Simulation summary

MgZnO2 (P-4m2), -1.2% biaxial strain in the (100) plane / HSE06@PBE / calculated smallest direct gap 3.612 eV; vs experimental value: MgZnO2 (alloy, P63mc): band gap = 4.5 eV (film)
Ti3InN (Pm-3m) / vdW-DF-cx (remark: without LO-TO splitting) / highest zone-center phonon frequency 592 cm-1
Bi2 Ge1 Sb2 Te7 (P-3m1) / rVV10 / bulk modulus 36 GPa
WSe2, sheet / AM05 / electron affinity 3.53 eV
ordered AlSb0.25As0.75 (P-43m) / DFT-PBEsol / volume 25.1 Å³/atom
Al8 Hf1 Mn4 (I4/mmm) / BLYP / formation energy -0.34 eV/atom
Cu2 Fe3 O8 Sb1 (R-3m) / PBE+U / volume 11.7 Å³/atom
B1 aluminum nitride / SevenNet-l3i5 (machine-learned potential) / bulk modulus 269 GPa; vs experimental value: bulk modulus = 295 GPa (powder, diamond anvil cell equation of state)
Al1 P1 S1 Zn1 (R3m) / PET-OMAD-S (machine-learned potential) / elastic constant C44 35.74 GPa
Ge4 Ti1 V1 (F222), under uniaxial strain of +3% in the [010] direction, other dimensions fixed / PET-OMat-S (machine-learned potential) / energy relative to the unstrained cell 8.699 meV/atom / uniaxial stress, positive in tension 5.709 GPa
GeSb2S4, sheet / HSEsol (remark: doubtful) / ionization energy 5.31 eV
Au1 Bi2 In2 (I4mm) / DFT (LDA) / formation energy 0.02 eV/atom
Na2 O2 Zn1 (Ibam) / DFT-r2SCAN (remark: doubtful) / hole mass (harmonic mean over directions) 1.634 m_e
Mo1 Ti1 (Pm-3m), in the WMo lattice / EAM (force field) (remark: without LO-TO splitting) / highest zone-center phonon frequency 261 cm-1
B4 Co1 Fe3 (Pm), uniaxial [010] strain of -3% / DFT-PBE / density of states within about 0.2 eV of the Fermi level 0.664 states/eV per atom / spin polarisation near the Fermi level -69.38 % / largest spin moment on one atom 1.343 μB / energy relative to the unstrained cell 6.731 meV/atom / uniaxial stress, positive in tension -9.197 GPa
Mg3 Pb5 S7 Se1 (R3m) / DFT-r2SCAN (remark: doubtful: the gap is so narrow that the bands may be inverted) / mean electron effective mass 0.45 m_e
cubic BTO (Pm-3m) / WC (remark: doubtful: it includes the strain energy of another functional's geometry) / energy relative to the Amm2 structure 3.54 meV/atom
TiSe2 (titanium diselenide), nanosheet, in-plane ε_xx = ε_yy = -1.2% / DFT-PBEsol / density of states within about 0.2 eV of the Fermi level 0.332 states/eV per atom / energy relative to the unstrained cell 2.634 meV/atom / mean in-plane stress, positive in tension -1.041 N/m
Cr1 N3 Nb1 Ti1 (P3m1), (0001) in-plane biaxial strain of -3% / DFT-PBE / lattice constant a 2.939 Å / lattice constant c 15.12 Å / density 6.893 g/cm³ / mean distance to the nearest neighbour 2.095 Å / shortest distance from Cr to its first shell of neighbours 2.041 Å / longest distance from Cr to its first shell of neighbours 2.069 Å
cubic PTO (Pm-3m) / DFT-PBE / volume 12.4 Å³/atom; vs experimental value: PbTiO3 (P4mm): volume = 12.63 Å³/atom (diffraction)
Al2 Ni1 Rh1 (P4/mmm), under uniaxial strain of +2.4% in the [001] direction, other dimensions fixed / MACE-MPA-0 (machine-learned potential) (remark: without LO-TO splitting) / highest zone-center phonon frequency 339 cm-1
Ag3In2Sn (P4/mmm) / DFT-PBEsol / volume 20.2 Å³/atom
LiAsF6 (lithium hexafluoroarsenate) (R-3), (10-10) in-plane biaxial strain of +3% / DFT-PBE / lattice constant c 13.68 Å / density 3.023 g/cm³ / mean distance to the nearest neighbour 1.810 Å / shortest distance from F to its first shell of neighbours 1.773 Å / longest distance from F to its first shell of neighbours 1.776 Å / strain normal to the (10-10) plane -1.051 %; vs experimental value: unstrained LiAsF6 (R-3): a = 5.016, c = 13.028 Å (powder XRD)
Nb2 O10 Ta1 V1 (P-4), (001) in-plane biaxial strain of -3.6% / DFT-PBEsol / lattice constant a 6.591 Å / lattice constant c 4.141 Å / density 5.333 g/cm³ / mean distance to the nearest neighbour 1.770 Å / shortest distance from V to its first shell of neighbours 1.712 Å / longest distance from V to its first shell of neighbours 1.712 Å
rock-salt TiN (Fm-3m), -1.2% uniaxial strain along [111] / SevenNet-0 (machine-learned potential) / energy relative to the unstrained cell 1.102 meV/atom / uniaxial stress, positive in tension -3.037 GPa
Se10 Sn3 Zr2 (C2/m), (100) in-plane biaxial strain of +1% / PBE+D3(BJ) (remark: doubtful) / density of states within about 0.4 eV of the Fermi level 0.243 states/eV per atom
InS (indium monosulfide) (Fm-3m) / MACE-MPA-0 (machine-learned potential) / bulk modulus 53 GPa
As2 Sc1 V1 (R-3m), (0001) in-plane biaxial strain of -0.8% / PET-OMat-S (machine-learned potential) / volume 18.0 Å³/atom
Au3 Pd3 Sn2 (Pmm2) / RPBE / calculated band gap 0.00 eV
zincblende Si0.5Ge0.5 (F-43m), under uniaxial strain of +2% in the [111] direction, other dimensions fixed / GFN1-xTB (tight binding) / lowest optical phonon at the zone centre (negative if imaginary) 312.9 cm⁻¹
ordered K0.5Na0.5Cl (P-3m1), (0001) in-plane biaxial strain of +0.75% / DFT-PBEsol / mean electron effective mass 0.42 m_e
Cd4 Hg2 S1 Se5 (P3m1), uniaxial [0001] strain of +1% / DFT-PBE / volume 29.7 Å³/atom